pyrite-type PtSb2 (Pa-3, no. 205), Pt-site Au, substitution level 1/8
functional: DFT (r2SCAN)
substitution energy: 1.5 eV

MgZn2Te3 (Cm, no. 8), neutral Mg vacancy (site 1 of 2), relative to the pure elements, supercell of 36 atoms
functional: rev-vdW-DF2
remark: doubtful: it includes the strain energy of another functional's geometry
defect formation energy: 3.0 eV

Ge2SiN4 (P21/m, no. 11), (010) surface plane, 7.5-Å-thick slab
functional: HSE06@PBE
electron affinity (EA): 4.5 eV

ordered Al0.25Ga0.75As (Cm, no. 8), (010) surface plane, 4.0-Å-thick slab
functional: PET-MAD-S 1.6 (machine-learned potential)
E_surf: 0.6 J m-2

wurtzite AlN (P63mc), neutral Al vacancy, 36-atom cell
functional: r²SCAN+D3(BJ)
largest on-site spin moment: 0.461 μB

Mg2Cd2SeTe3 (Pmmm), neutral Se vacancy, 32-atom cell
functional: r²SCAN+D3(BJ)-ATM
electronic DOS in a window of about ±0.4 eV centered on the Fermi energy: 0.103 states/eV per atom

SnO2 (P3221, no. 154), (0001) surface plane, 8.5-Å-thick slab
functional: HSE06@PBE
calculated E_g (direct): 3.366 eV
expt.: bulk SnO2 (rutile, P42/mnm): band gap = 3.8 eV (powder, UV-vis-NIR diffuse reflectance)

CaZnO2 (P3m1), Ag substituting for Ca (site 1 of 3), 1 in 12
functional: DFT (r2SCAN)
net μ_spin per cell: 1 μB
largest on-site spin moment: 0.297 μB

SrCu2Sb2 (P4/nmm, no. 129), (100) surface plane, 4.5-Å-thick slab
functional: optB88-vdW
calculated E_g: 0.0 eV
expt.: bulk SrCu2Sb2 (P4/nmm): band gap = 0 eV (a metal, no gap)

Sn3S4Se2 (Cm)
functional: PBE+D3(BJ)
V/N: 24 A^3/atom

MgCd2Se3 (P63mc, no. 186), (10-10) surface plane, 3.8-Å-thick slab
functional: DFT-PBE
electron affinity (EA): 3.7 eV

BaNiS2 (P4/nmm, no. 129)
functional: DFT-PBE
lattice constant a: 4.413 angstrom
c-axis length: 8.961 angstrom
D_calc: 4.952 g/cm3
average nearest-neighbor distance ⟨d_NN⟩: 2.523 angstrom
min. internuclear distance: 2.306 angstrom
expt.: a = 4.44, c = 8.897 Å (tetragonal layered, edge-sharing NiS5 pyramids, single crystal, single-crystal x-ray diffraction), density = 4.93 g/cm³ (tetragonal, single crystal, from cell volume, X-ray)

CuI (P3m1, no. 156), nanosheet, thickness 1 layer
functional: PBE+D3(BJ)
average nearest-neighbor distance ⟨d_NN⟩: 2.606 angstrom
vertical distance between the top and bottom atoms: 3.884 angstrom
lattice constant a: 4.097 angstrom

tetragonal AgInSe2
functional: r²SCAN+D4
V/N: 28 A^3/atom
expt.: volume = 27.00 Å³/atom (diffraction)

ordered MoSi0.5Ge0.5, film with its surfaces parallel to the (100) planes, around 10 angstroms thick, outermost molybdenum swapped out for tungsten
functional: DFT-PBEsol
electron work function: 4.4 eV

C14 YOs2
functional: vdW-DF
electronic DOS in a window of about ±0.4 eV centered on the Fermi energy: 0.925 states/eV per atom